Simulation summary

NpIn3 in Pm-3m by LDA → shear modulus (VRH average) 50.33 GPa, modulus of elasticity (Hill average) 125.3 GPa, highest spin magnetic moment among all atomic sites 3.789 μB, Hill-averaged Poisson ratio 0.245, polycrystalline longitudinal elastic wave velocity v$_l$ 3.756 km s⁻¹, polycrystalline transverse sound velocity 2.182 km s⁻¹; vs experiment: ordered moment = 1.5 μB (for Np, 4 K, Mössbauer spectroscopy)
MnIr$_3$O$_8$ in R$\bar{3}$m, -1% uniaxial strain along [11-20] by LDA → density of states N(E) averaged over approximately E$_F$ ± 0.4 eV 0.691 states/eV per atom, spin polarisation near the Fermi level 0.45 %, highest spin magnetic moment among all atomic sites 2.802 μB
Li$_4$MgP$_2$ in R$\bar{3}$m by MACE-MPA-0 (machine-learned potential) → average volume per atom 19.3 Å³/atom
AgGa4AlSe8 in P-42m by PBEsol → effective mass of electrons 0.12 m_0